formula & space group & system & functional & remark & result & measured \\
\hline
perovskite GdScO$_{3}$ & - & - & DFT (PBE) & - & volume per atom 12.8 Å³/atom & volume = 12.47 Å³/atom (diffraction) \\
monoclinic CuHg(SeO$_{3}$)$_{2}$ & P2$_{1}$/c & - & PBE0 & - & m$_{spin}$(Cu) 0.76 Bohr magnetons & - \\
rhombohedral Sb$_{2}$Te$_{3}$ & - & - & BLYP & it relaxed far from the starting structure & volume per atom 57.2 Å³/atom & volume = 31.97 Å³/atom (302 K, diffraction) \\
rock-salt EuTe & Fm$\bar{3}$m & - & PBE0 & - & volume per atom 36.5 Å³/atom & volume = 35.68 Å³/atom (diffraction) \\
Li3N & P6/mmm & - & r²SCAN0 & - & calculated minimum direct band gap 3.22 eV & - \\
beta-AgI & P6$_{3}$mc & - & r2SCAN meta-GGA & - & volume per atom 35.5 Å³/atom & volume = 34.03 Å³/atom (diffraction) \\
cubic Mg$_{2}$Ge & - & - & DFT (PBE) & - & cell parameter a 6.415 Å & a = 6.384 Å (antifluorite) \\
alpha-BeH$_{2}$ & - & - & revPBE+D3 & - & heat of formation 0.04 eV atom⁻¹ & BeH2 (phase not stated): formation enthalpy = -4.6 kcal/mol (298.15 K) \\
Rh2S3 & Pbcn & - & PBE+D3 & - & heat of formation -0.58 eV atom⁻¹ & formation enthalpy = -243 kJ/mol (orthorhombic, 298 K) \\
α-MnS & - & - & DFT-LDA & - & heat of formation -0.30 eV atom⁻¹ & formation enthalpy = -213.8 kJ/mol (alabandite, 298.15 K) \\
hcp Re & - & - & optB88-vdW & - & volume per atom 15.0 Å³/atom & volume = 14.71 Å³/atom (diffraction) \\
orthorhombic YCu$_{2}$ & Imma & - & revPBE & - & orientation-averaged shear modulus G 20.2 GPa; isotropic Young's modulus 55.7 GPa; Poisson coefficient ν in the isotropic approximation 0.376; single-crystal elastic constant C11 119 GPa; single-crystal elastic constant C12 52.3 GPa; single-crystal elastic constant C13 79.9 GPa & - \\
tetragonal Be$_{4}$B & P4/nmm & - & BEEF-vdW & - & bulk elastic modulus 144 GPa & bulk modulus = 132 GPa (ceramic, contains BeO and BeB2 impurities, some porosity) \\
orthorhombic As$_{2}$O$_{5}$ & - & - & vdW-DF3-opt2 & - & cell parameter a 4.678 Å; lattice constant b 8.476 Å; lattice parameter c 8.755 Å & a = 4.626, b = 8.449, c = 8.646 Å (diffraction, on the paper's own axes) \\
α-MoSi$_{2}$ & - & - & BEEF-vdW, with its ensemble's spread & - & heat of formation -0.47 eV atom⁻¹ & formation enthalpy = -137.1 kJ/mol (298 K, combustion calorimetry) \\
hcp Mg & P63/mmc & - & HSE06 hybrid DFT & - & cell parameter a 3.213 Å; lattice parameter c 5.113 Å & a = 3.2, c = 5.2 Å (hexagonal, 293 K) \\
orthorhombic CrB & Cmcm & - & SCAN & - & m$_{spin}$(Cr) 0.63 Bohr magnetons & - \\
CdSc$_{2}$S$_{4}$ thiospinel & - & - & r²SCAN+rVV10 & - & cell parameter a 10.736 Å & a = 10.733 Å (spinel) \\
rock-salt LiI & - & structure from r2SCAN with the rVV10 vdW correction & AFQMC & in a supercell of 8 atoms, carried to the infinite crystal by the RPA & volume per atom 26.4 Å³/atom & volume = 27.00 Å³/atom (diffraction) \\
szomolnokite (FeSO4·H2O) & C2/c & - & BLYP & - & cell parameter a 7.076 Å; lattice constant b 7.899 Å; lattice parameter c 7.873 Å; lattice angle β 114.74 degrees & a = 7.086, b = 7.554, c = 7.78 Å (monoclinic kieserite type (alpha), single crystal, 293 K, C2/c setting, single-crystal XRD, on the paper's own axes) \\
lacunar spinel GaV4Se8 & F-43m & - & r²SCANh & - & magnetization M 0.54 μB per atom & GaV4Se8 (rhombohedral lacunar spinel, R3m): saturation moment per atom = 0.06462 μB (single crystal, in a saturating field, SQUID magnetometry) \\
orthorhombic RbPSe$_{6}$ & Pca2$_{1}$ & - & HSE06 hybrid DFT & - & volume per atom 31.8 Å³/atom & volume = 28.92 Å³/atom (293 K, diffraction) \\
AuCu3-type LuPd$_{3}$ & - & - & BEEF-vdW & - & volume per atom 17.5 Å³/atom & volume = 16.43 Å³/atom (diffraction) \\
cubic MnGa$_{4}$ & Im$\bar{3}$m & - & PBE+D3 & - & cell parameter a 5.540 Å & a = 5.596 Å (cubic PtHg4 type, 300 K, powder X-ray diffraction) \\